According to SevenNet-l3i5 (machine-learned potential), WMoRuB<sub>2</sub> (space group #65) has a V/N of 11 Å3/atom.
At the rev-vdW-DF2 level, SnPbI4 (space group P2/m) (remark: doubtful) shows a hole eff. mass (directional harmonic avg.) of 0.803 m_0.
According to MACE-MPA-0 (machine-learned potential), SnSiO4 (space group P-3m1) has a V/N of 22 Å3/atom.
According to DFT-LDA, barium oxide (BaO) (space group #129) has a V/N of 19 Å3/atom.
At the r2SCAN+D3(BJ) level, mercurous fluoride (HgF) (space group #139) shows a cell length a of 3.610 Å, a length of lattice vector c of 11.07 Å, a calculated density of 10.11 g/cm3, a nearest-neighbor distance averaged over all atoms of 2.178 Å and a smallest separation between any mercury atom and another atom of 2.178 Å. Experiment gives HgF (I4/mmm) a = 3.66, c = 10.9 Å (diffraction) and a density of 8.73 g/cm³ (288 K).
According to GGA-PBEsol, zincblende mercury selenide (space group #216) (at 1 GPa) has a V/N of 28 Å3/atom. When HgSe (F-43m) at ambient pressure is measured, the volume is 27.98 Å³/atom (diffraction).
At the PBE0 level, ScInSiGeO7 (space group P1) shows a theoretical smallest valence-to-conduction band gap at the same k-point of 5.889 eV.
At the GLLB-SC level, TiSi2O6 (space group C222) shows a theoretical electronic band gap of 6.6 eV.
At the DFT-LDA level, InGa2AlO6 (space group Cm) shows a CBM effective mass of 0.24 m_0.
According to PBE0@PBE, an atomically thin sheet of Zn<sub>2</sub>PBr (remark: doubtful) has a valence band maximum below the vacuum level of 5.0 eV.
According to GGA-PBE, Ti<sub>3</sub>NiAl<sub>2</sub>C (space group #227) has a V/N of 13 Å3/atom.
At the SevenNet-l3i5 (machine-learned potential) level, GeSi<sub>2</sub> (space group #74) shows a V/N of 21 Å3/atom.